Simulation summary

DFT (r2SCAN) predicts that orthorhombic uranium nickel boride (UNi2B2) (Pmma) has a theoretical band gap Eg of 0.00 eV. hybrid DFT (HSE06) predicts that SrSiTeO6 (P312) has a theoretical band gap Eg of 5.42 eV. r²SCAN+U gives orthorhombic WICl2 (Cmcm) a theoretical band gap Eg of 3.07 eV. hybrid DFT (HSE06) gives monoclinic Ba2(OH)4·3H2O (Pm) a theoretical band gap Eg of 6.18 eV. PBE0 predicts that tetragonal zirconium fluoride (ZrF4) (I4/mmm) has a theoretical band gap Eg of 7.65 eV. DFT (PBE) gives LiNbO3-type LiOsO3 (R3c) a theoretical band gap Eg of 0.00 eV. DFT (PBE) predicts that tetragonal cesium sodium telluride (CsNaTe) (P4/nmm) has a theoretical band gap Eg of 1.98 eV. HSEsol gives rhombohedral thallium actinium telluride (TlAcTe2) (R-3m) a theoretical band gap Eg of 1.60 eV. r²SCAN+rVV10 predicts that orthorhombic calcium lead oxide (Ca2PbO4) (Pbam) has a theoretical band gap Eg of 1.94 eV. Measurements on it find a band gap of 2.94 eV (orthorhombic, powder). DFT (r2SCAN) gives monoclinic cobalt nickel aluminum silicide (CoNiAlSi) (P21) a theoretical band gap Eg of 0.00 eV. r²SCAN+U predicts that rhombohedral mercury manganese fluoride (Hg7Mn3F20) (R-3m) has a theoretical band gap Eg of 0.00 eV. hybrid DFT (HSE06) gives LuAlTeO6 (P312) a theoretical band gap Eg of 5.49 eV.